First-principles data

We ran DFT (r2SCAN) on InRuO<sub>4</sub> (P2<sub>1</sub>/c, no. 14) and found that its cell parameter a is 5.685 Å, its cell parameter along the b axis is 4.757 Å, its c-axis lattice parameter is 5.603 Å, its crystal density is 6.551 g/cm3, its average nearest-neighbor distance is 1.964 Å and its β (conventional cell) is 110.6 degrees.

When C<sub>6</sub>H<sub>2</sub>Cl<sub>4</sub> (P2<sub>1</sub>/c, no. 14) is calculated with DFT (LDA), the calculated minimum direct band gap is 3.609 eV.

We ran DFT (PBEsol) on NbNi2Pt3Al2 (P3m1) and found that its electronic density of states near the Fermi level (within about 0.2 eV) is 0.525 states/eV per atom.

When C<sub>6</sub>H<sub>8</sub>N<sub>10</sub>O<sub>10</sub> (P-1, no. 2) is calculated with r2SCAN+D3(BJ) (remark: doubtful), the direction-averaged hole mass m<sub>h</sub> (harmonic mean) is 2.641 m₀.

When HfNiGe2 (Pmn21) (-3% biaxial strain in the (100) plane) is calculated with DFT (PBEsol), the volume is 15 A^3/atom.

We ran vdW-DF on KAuCdS2 (P2/c) (+0.5% uniaxial strain along [100]) and found that its electron effective mass m* is 0.45 m₀.

We ran DFT (LDA) on HfZrSe3Te (Pm) (remark: doubtful: it includes the strain energy of another functional's geometry) and found that its heat of formation is -1.2 eV per atom.

We ran DFT (PBEsol) on InAg<sub>2</sub>AuSc<sub>4</sub> (R-3m, no. 166) and found that its bulk modulus B<sub>0</sub> is 94 GPa.

We ran MACE-MPA-0 (machine-learned potential) on Ba4Si2N4Br2ICl (P1) and found that its heat of formation is -1.3 eV per atom.

When MoTiAs<sub>2</sub> (Pmc2<sub>1</sub>, no. 26) is calculated with DFT (r2SCAN), the maximum first-shell bond length around titanium is 2.947 Å.

When Fe<sub>3</sub>PdPt<sub>2</sub> (P3m1, no. 156) is calculated with hybrid DFT (HSE06), the volume is 14 A^3/atom.

We ran mBEEF on Sr2Cu2O5 (Pbam) (-3% uniaxial strain along [001]) and found that its electronic density of states near the Fermi level (within about 0.4 eV) is 0.326 states/eV per atom.

When Ga<sub>3</sub>Mn<sub>2</sub> (P-3m1, no. 164) (-2.4% (0001) biaxial strain) is calculated with PBEsol+SOC, the electronic density of states near the Fermi level (within about 0.2 eV) is 0.624 states/eV per atom, the largest on-site spin moment is 1.613 μB and the magnitude of the largest atomic orbital magnetic moment is 0.021 μB.

When CdAu<sub>2</sub>SiS<sub>3</sub>Te (Cm, no. 8) is calculated with PET-MAD-S 1.6 (machine-learned potential) (remark: without LO-TO splitting), the highest-frequency Γ mode without LO–TO splitting is 486 cm^-1.

When W6Fe7 (R-3m) is calculated with TASK, the calculated band-gap energy is 0.0 eV.

We ran PET-OMAD-S (machine-learned potential) on Au2ZnGa3 (P42/mcm) and found that its bulk modulus B<sub>0</sub> is 86 GPa.

We ran DFT (r2SCAN) on Mn<sub>4</sub>Nb<sub>2</sub>GeSi (P4/mmm, no. 123) (remark: doubtful: it relaxed to a cell whose proportions differ from the given one's by over 8%) and found that its electronic density of states near the Fermi level (within about 0.2 eV) is 0.447 states/eV per atom, its spin polarization around the Fermi energy is -16.03 %, its arithmetic mean of the Voigt and Reuss shear moduli is 51.82 GPa, its isotropic Young's modulus in the Voigt–Reuss–Hill (VRH) scheme is 133.0 GPa, its elastic tensor component C<sub>11</sub> is 168.4 GPa and its elastic tensor component C<sub>12</sub> is 71.81 GPa.

We ran rVV10 on C<sub>14</sub>H<sub>14</sub>Cl<sub>2</sub>N<sub>2</sub>OZn (P-1, no. 2) and found that its calculated minimum direct band gap is 1.855 eV.

When TiAg<sub>2</sub>S<sub>3</sub> (Cmc2<sub>1</sub>, no. 36) is calculated with PET-OMat-S (machine-learned potential), the arithmetic mean of the Voigt and Reuss shear moduli is 12.89 GPa, the isotropic Young's modulus in the Voigt–Reuss–Hill (VRH) scheme is 35.58 GPa, the Poisson's ratio ν<sub>H</sub> in the Hill approximation is 0.380, the polycrystalline longitudinal elastic wave velocity v<sub>l</sub> is 3.925 km/s, the v<sub>t</sub> (polycrystal) is 1.725 km/s and the Debye temperature from elastic constants is 203.9 K.

When Pb<sub>3</sub>Rb<sub>2</sub>Te<sub>5</sub> (C2/m, no. 12) (same cell size and shape as Rb<sub>2</sub>Ge<sub>3</sub>Te<sub>5</sub>) is calculated with HISS, the calculated band-gap energy is 0.5 eV.

When Al<sub>4</sub>CuRu (C2/m, no. 12) is calculated with DFT (PBEsol), the electronic density of states near the Fermi level (within about 0.2 eV) is 0.224 states/eV per atom.

We ran DFT (r2SCAN) on rutile TaO2 (P42/mnm) (-3.6% biaxial strain in the (110) plane, other dimensions held) and found that its average nearest-neighbor distance is 1.954 Å, its min. O–1NN distance is 1.923 Å and its maximum first-shell bond length around oxygen is 2.059 Å.

We ran DFT (r2SCAN) on RhCu<sub>3</sub>Nb<sub>4</sub> (Pmmm, no. 47) and found that its heat of formation is -0.1 eV per atom.

We ran DFT (PBEsol) on GaInN<sub>2</sub> (P-3m1, no. 164) (same cell size and shape as InAlN<sub>2</sub>) and found that its calculated minimum direct band gap is 0.944 eV. Experiment gives In0.5Ga0.5N (alloy, wurtzite, P63mc) a band gap of 1.75 eV (film, 295 K, optical absorption).

When Au<sub>6</sub>TiY (P1, no. 1) (ordered P1 structure with 50% unlike-atom pairs) is calculated with hybrid DFT (HSE06), the electronic density of states near the Fermi level (within about 0.4 eV) is 0.398 states/eV per atom.

When φ-In<sub>2</sub>Ag (uniaxial [110] strain of +1.5%, laterally clamped) is calculated with hybrid DFT (HSE06), the calculated band-gap energy is 0.0 eV. Measurements on unstrained In2Ag (C16, I4/mcm) find a band gap of 0 eV (a metal, no gap).

When niobium(IV) fluoride (I4/mmm, no. 139) (+1% (001) biaxial strain) is calculated with HISS, the calculated band-gap energy is 0.0 eV.

When HfFe2Al (Fm-3m) (+2% uniaxial strain along [110]) is calculated with rVV10, the net magnetization is 0.2 μB per atom.

When CdMnSi (P4/nmm) is calculated with DFT (r2SCAN) (remark: not the ground state), the crystal density is 6.325 g/cm3, the average nearest-neighbor distance is 2.554 Å, the cell parameter a is 4.053 Å, the c-axis lattice parameter is 6.246 Å and the average Cd-site bond length (9 nearest neighbors) is 2.909 Å.

When Al<sub>2</sub>TaHf<sub>3</sub>C<sub>2</sub> (P-3m1, no. 164) (ordered P-3m1 structure with 0% unlike-atom pairs) is calculated with PET-OMAD-S (machine-learned potential), the energy difference ΔE with respect to the P3m1 ordered configuration is 8.385 meV per atom.

When IrFeLaAsP (C222, no. 21) is calculated with DFT (PBEsol), the volume is 17 A^3/atom.

When Ti<sub>3</sub>N<sub>2</sub> (R-3c, no. 167) is calculated with DFT (PBEsol), the volume is 11 A^3/atom.